alpha-Cd3P2 (P42/nmc): calculated and measured properties

### Formation energy
| source | value | notes |
|---|---|---|
| expt. | -24 kcal/mol, or -0.208 eV/atom | formation enthalpy |
| expt. | -100.9 kJ/mol, or -0.20909 eV/atom | formation enthalpy, 298 K |
| expt. | -120 kJ/mol, or -0.24 eV/atom | formation enthalpy, 298 K, thermochemical tables |
| expt. | -27.4 kcal/mol, or -0.238 eV/atom | formation enthalpy, 298 K |
| r2SCAN | -0.15 eV/atom | calculated |
| HSE06+D3 | -0.062 eV/atom | calculated |
| MS2 | 0.008 eV/atom | calculated |
| r2SCAN-L | -0.135 eV/atom | calculated |
| r2SCAN+D4 | -0.14 eV/atom | calculated |
| BEEF-vdW | -0.064 eV/atom | calculated |
| revTPSS | 0.014 eV/atom | calculated |
| revPBE+D3 | 0.027 eV/atom | calculated |
| HSE06 | -0.134 eV/atom | calculated |
| LDA | -0.022 eV/atom | calculated |
| PBE0 | -0.136 eV/atom | calculated |
| vdW-DF-cx | -0.016 eV/atom | calculated |
| PBE | -0.082 eV/atom | calculated |
| PBEsol | -0.038 eV/atom | calculated |